Simulation summary

| Crystal | Symmetry | Case | Functional | Remark | Result | experimental value |
|---|---|---|---|---|---|---|
| Sr3AlSb3 | Cmce | at T = 300 K | r2SCAN+rVV10 | - | lattice thermal conductivity (k_L) 1.5 W/m·K; κ_L (isotopically pure) 1.5 W/m·K; lattice thermal conductivity including grain-boundary scattering (100 nm grains) 1.1 W/m·K; phononic thermal diffusivity 1.3 mm²/s; volumetric specific heat at constant volume 1.17 MJ/(m³ K); heat-capacity-weighted phonon–phonon linewidth in per cent of frequency 1.4 | thermal conductivity = 1.1 W/(m K) (polycrystal, 297 K, less the electrons' part) |
| MnTiGeO6 | P42nm | at T = 300 K | r2SCAN+U | - | lattice thermal conductivity (k_L) 18 W/m·K; κ_L (isotopically pure) 19 W/m·K; lattice thermal conductivity including grain-boundary scattering (100 nm grains) 11 W/m·K; phononic thermal diffusivity 6.0 mm²/s; volumetric specific heat at constant volume 3.02 MJ/(m³ K); heat-capacity-weighted phonon–phonon linewidth in per cent of frequency 1.4 | - |
| TaO(AsO4) | P4/n | at T = 600 K | r²SCAN | - | lattice contribution to the thermal conductivity parallel to a 5.2 W/m·K; κ_ph ∥ b 5.2 W/m·K; κ_ph ∥ c 5.0 W/m·K | - |
| Pt2CrSe6 | C2/m | at T = 600 K | r2SCAN+rVV10 | metallic, and in good metals electrons carry most of the heat; the lattice part leaves out scattering by electrons, so may be too high | lattice contribution to the thermal conductivity parallel to a 0.85 W/m·K; κ_ph ∥ b 8.7 W/m·K; κ_ph ∥ c 2.7 W/m·K | - |
| Mg2NiO4 | Imma | at T = 600 K | r2SCAN+U | - | lattice thermal conductivity (k_L) 14 W/m·K; κ_L (isotopically pure) 14 W/m·K; lattice thermal conductivity including grain-boundary scattering (100 nm grains) 9.4 W/m·K; phononic thermal diffusivity 3.7 mm²/s; volumetric specific heat at constant volume 3.75 MJ/(m³ K); heat-capacity-weighted phonon–phonon linewidth in per cent of frequency 1.6 | - |
| SrMoSbO6 | P-31c | at T = 300 K | r2SCAN+U | - | lattice thermal conductivity (k_L) 3.1 W/m·K; κ_L (isotopically pure) 3.1 W/m·K; lattice thermal conductivity including grain-boundary scattering (100 nm grains) 2.5 W/m·K; phononic thermal diffusivity 1.4 mm²/s; volumetric specific heat at constant volume 2.19 MJ/(m³ K); heat-capacity-weighted phonon–phonon linewidth in per cent of frequency 3.7 | - |
| GaAlP2 | R3m | at T = 600 K | r²SCAN | - | lattice thermal conductivity (k_L) 24 W/m·K; κ_L (isotopically pure) 24 W/m·K; lattice thermal conductivity including grain-boundary scattering (100 nm grains) 11 W/m·K; phononic thermal diffusivity 12 mm²/s; volumetric specific heat at constant volume 1.94 MJ/(m³ K); heat-capacity-weighted phonon–phonon linewidth in per cent of frequency 1.1 | - |
| 6H-perovskite Ba3CoSb2O9 | - | at T = 600 K | r2SCAN+U | - | lattice contribution to the thermal conductivity parallel to a 1.2 W/m·K; κ_ph ∥ b 1.2 W/m·K; κ_ph ∥ c 1.2 W/m·K | - |
| MgMnGe2O6 | C2/c | at T = 300 K | r2SCAN+U | - | lattice thermal conductivity (k_L) 7.5 W/m·K; κ_L (isotopically pure) 7.6 W/m·K; lattice thermal conductivity including grain-boundary scattering (100 nm grains) 4.8 W/m·K; phononic thermal diffusivity 2.8 mm²/s; volumetric specific heat at constant volume 2.67 MJ/(m³ K); heat-capacity-weighted phonon–phonon linewidth in per cent of frequency 1.5 | - |
| SrCo2Fe(PO4)3 | Imma | at 600 K | r2SCAN+U | - | lattice thermal conductivity (k_L) 2.2 W/m·K; κ_L (isotopically pure) 2.2 W/m·K; lattice thermal conductivity including grain-boundary scattering (100 nm grains) 1.8 W/m·K; phononic thermal diffusivity 0.72 mm²/s; volumetric specific heat at constant volume 3.03 MJ/(m³ K); heat-capacity-weighted phonon–phonon linewidth in per cent of frequency 3.7 | - |
| SrCd2P2 | P-3m1 | at T = 300 K | r²SCAN | - | lattice contribution to the thermal conductivity parallel to a 4.5 W/m·K; κ_ph ∥ b 4.5 W/m·K; κ_ph ∥ c 3.5 W/m·K | - |
| YF3 | P-3c1 | at T = 300 K | r²SCAN | - | lattice contribution to the thermal conductivity parallel to a 2.0 W/m·K; κ_ph ∥ b 2.0 W/m·K; κ_ph ∥ c 2.1 W/m·K | - |
| BaNiCr2O8 | R-3 | at T = 600 K | r2SCAN+U | - | lattice contribution to the thermal conductivity parallel to a 1.7 W/m·K; κ_ph ∥ b 1.7 W/m·K; κ_ph ∥ c 1.1 W/m·K | - |
| TeSe5 | C2 | at T = 600 K | r2SCAN+rVV10 | - | lattice contribution to the thermal conductivity parallel to a 0.42 W/m·K; κ_ph ∥ b 0.49 W/m·K; κ_ph ∥ c 1.5 W/m·K | - |
| LaNiTeO6 | C2 | at T = 600 K | r2SCAN+U | - | lattice thermal conductivity (k_L) 3.2 W/m·K; κ_L (isotopically pure) 3.2 W/m·K; lattice thermal conductivity including grain-boundary scattering (100 nm grains) 2.7 W/m·K; phononic thermal diffusivity 1.1 mm²/s; volumetric specific heat at constant volume 2.90 MJ/(m³ K); heat-capacity-weighted phonon–phonon linewidth in per cent of frequency 3.3 | - |
| BaSrCa2Se4 | P2/m | at 600 K | r2SCAN+rVV10 | - | lattice thermal conductivity (k_L) 2.6 W/m·K; κ_L (isotopically pure) 2.7 W/m·K; lattice thermal conductivity including grain-boundary scattering (100 nm grains) 1.9 W/m·K; phononic thermal diffusivity 1.9 mm²/s; volumetric specific heat at constant volume 1.40 MJ/(m³ K); heat-capacity-weighted phonon–phonon linewidth in per cent of frequency 2.7 | - |
| NaInSe2 | R-3m | at 300 K | r²SCAN | - | lattice contribution to the thermal conductivity parallel to a 2.3 W/m·K; κ_ph ∥ b 2.3 W/m·K; κ_ph ∥ c 1.1 W/m·K | - |
| TbCrTeO6 | P-31c | at 300 K | r2SCAN+U | - | lattice thermal conductivity (k_L) 11 W/m·K; κ_L (isotopically pure) 11 W/m·K; lattice thermal conductivity including grain-boundary scattering (100 nm grains) 7.0 W/m·K; phononic thermal diffusivity 4.5 mm²/s; volumetric specific heat at constant volume 2.45 MJ/(m³ K); heat-capacity-weighted phonon–phonon linewidth in per cent of frequency 0.79 | - |
| GaAlSb2 | P-4m2 | at T = 300 K | r2SCAN+rVV10 | - | lattice contribution to the thermal conductivity parallel to a 43 W/m·K; κ_ph ∥ b 43 W/m·K; κ_ph ∥ c 38 W/m·K | - |
| YAB (YAl3(BO3)4) | R32 | at 600 K | r²SCAN | - | lattice contribution to the thermal conductivity parallel to a 5.2 W/m·K; κ_ph ∥ b 5.2 W/m·K; κ_ph ∥ c 5.0 W/m·K | - |
| CsV3O6(SeO3)2 | P63 | at T = 300 K | r²SCAN | - | lattice contribution to the thermal conductivity parallel to a 2.3 W/m·K; κ_ph ∥ b 2.3 W/m·K; κ_ph ∥ c 1.3 W/m·K | - |
| GaPSe2S2 | P1 | at T = 300 K | r2SCAN+rVV10 | - | lattice thermal conductivity (k_L) 5.5 W/m·K; κ_L (isotopically pure) 5.6 W/m·K; lattice thermal conductivity including grain-boundary scattering (100 nm grains) 3.3 W/m·K; phononic thermal diffusivity 3.6 mm²/s; volumetric specific heat at constant volume 1.53 MJ/(m³ K); heat-capacity-weighted phonon–phonon linewidth in per cent of frequency 0.98 | - |
| Zn2GaCr3Te8 | R-3m | at T = 600 K | r2SCAN+rVV10 | - | lattice contribution to the thermal conductivity parallel to a 2.7 W/m·K; κ_ph ∥ b 2.7 W/m·K; κ_ph ∥ c 2.4 W/m·K | - |
| NaSrBO3 | P21/c | at T = 300 K | r²SCAN | - | lattice thermal conductivity (k_L) 1.8 W/m·K; κ_L (isotopically pure) 1.8 W/m·K; lattice thermal conductivity including grain-boundary scattering (100 nm grains) 1.6 W/m·K; phononic thermal diffusivity 0.72 mm²/s; volumetric specific heat at constant volume 2.44 MJ/(m³ K); heat-capacity-weighted phonon–phonon linewidth in per cent of frequency 3.8 | - |